DFT results

formula; space group; case; functional; remark; result; experiment
wurtzite GaP; -; -; HSE06+D3(BJ); -; calculated minimum direct energy gap 2.105 eV; GaP (P63mc): band gap 2.19 eV (nanostructure, film, 10 K, photoluminescence excitation)
rutile WO2; No. 136; -; LDA; -; volume 10.8 Å³/atom; WO2 (P21/c): volume 11.09 Å³/atom (diffraction)
ordered AlSe0.5S0.5; No. 11; -; PBE+D3(BJ); -; B0 22 GPa; -
CsCl-type MgPd; Pm-3m; -; PBEsol; -; E_f -0.70 eV per atom; -
SiSn; Pmma; -2% uniaxial strain along [010]; MACE-MPA-0 (machine-learned potential); without LO-TO splitting; highest phonon wavenumber at q = 0 (without LO–TO splitting) 379 cm^-1; -
ilmenite CdSnO3; No. 148; -; MACE-MPA-0 (machine-learned potential); -; volume 13.5 Å³/atom; -
Zr2Rh4AlSb; No. 166; -; r2SCAN; -; "a-axis lattice constant 4.485 Å; cell parameter along the c axis 22.76 Å; theoretical density 9.331 g/cm^3; mean nearest-neighbour distance 2.648 Å; minimum first-shell distance around Sb 2.880 Å; longest Sb–X distance (X = first-shell neighbor) 3.234 Å"; -
MgZnSi2O6; R3; -; PBE; -; calculated minimum direct energy gap 4.386 eV; -